DFT results

1. zirconium vanadate (space group P6_3/mmc): r2SCAN mean atomic volume 19.8 Å3/atom
2. Cu4NaS4 (space group P2/c): r2SCAN mean atomic volume 18.6 Å3/atom
3. cubic vanadium mononitride, without spin polarization: r2SCAN mean atomic volume 8.6 Å3/atom [experimental value: VN (Fm-3m): volume = 8.79 Å³/atom (diffraction)]
4. BaAl2S4 (space group Fdd2): r2SCAN mean atomic volume 25.6 Å3/atom
5. GaGe2Li4Ni3 (space group R3m): r2SCAN mean atomic volume 12.4 Å3/atom
6. LiS2Y (space group R-3m): r2SCAN+rVV10 mean atomic volume 20.1 Å3/atom
7. GeNiSr (space group Pnma): PBE mean atomic volume 23.0 Å3/atom [experimental value: volume = 22.71 Å³/atom (293 K, diffraction)]
8. PH4F (space group P4/nmm): r2SCAN+D4 mean atomic volume 8.1 Å3/atom
9. FeCrO4F (space group C2/c): r2SCAN+U mean atomic volume 13.2 Å3/atom
10. Cl4O3 (space group P1): r2SCAN+D4 mean atomic volume 25.4 Å3/atom
11. CoCsF6Zn (space group Imma): r2SCAN+U mean atomic volume 15.4 Å3/atom
12. K6Te4Ti (space group P4_2/nmc): r2SCAN mean atomic volume 43.0 Å3/atom
13. Mn2NaO4 (space group R3m): PBE mean atomic volume 11.9 Å3/atom
14. CuAlGe2As4 (space group I-42m): r2SCAN mean atomic volume 22.2 Å3/atom
15. AsCsLi2S4 (space group I-42m): r2SCAN mean atomic volume 25.4 Å3/atom
16. GdO6Sc2U (space group Pmc2_1): r2SCAN+U mean atomic volume 12.8 Å3/atom
17. Ba7Hf2O11 (space group I4/mmm): r2SCAN mean atomic volume 18.4 Å3/atom
18. LaNiO3 (space group Pnma): r2SCAN mean atomic volume 11.3 Å3/atom [experimental value: LaNiO3 (R-3c): volume = 11.25 Å³/atom (diffraction)]
19. AuHfSc (space group F-43m): PBE mean atomic volume 23.6 Å3/atom
20. Zr2Zn3Al3 (space group Im-3m): r2SCAN mean atomic volume 16.6 Å3/atom
21. Cs2Pt3Se4 (space group Fmmm): PBE mean atomic volume 31.5 Å3/atom
22. BaLaCoO4 (space group P4/nmm): r2SCAN mean atomic volume 13.6 Å3/atom
23. Ag2Ba3C6S4 (space group R-3m): r2SCAN+rVV10 mean atomic volume 20.0 Å3/atom
24. CoMn2Ni (space group P4/mmm): PBE mean atomic volume 12.1 Å3/atom
25. TlAl2SbO6 (space group P-3): r2SCAN+rVV10 mean atomic volume 13.6 Å3/atom
26. cubic strontium zirconium oxide (space group Pm-3m): r2SCAN mean atomic volume 14.3 Å3/atom [experimental value: SrZrO3 (Pnma): volume = 13.79 Å³/atom (diffraction)]
27. Fe3GeO6 (space group R3): r2SCAN+rVV10 mean atomic volume 9.9 Å3/atom
28. BPt7Rh2 (space group P-6m2): r2SCAN mean atomic volume 14.2 Å3/atom
29. Br4CaNa2 (space group Fd-3m): PBE mean atomic volume 33.6 Å3/atom
30. B2Ba3O9W (space group P1): r2SCAN mean atomic volume 15.0 Å3/atom
31. PtRbTe (space group P6_3/mmc): r2SCAN mean atomic volume 31.9 Å3/atom
32. Br3I5Zr4 (space group Pm): HSEsol mean atomic volume 30.6 Å3/atom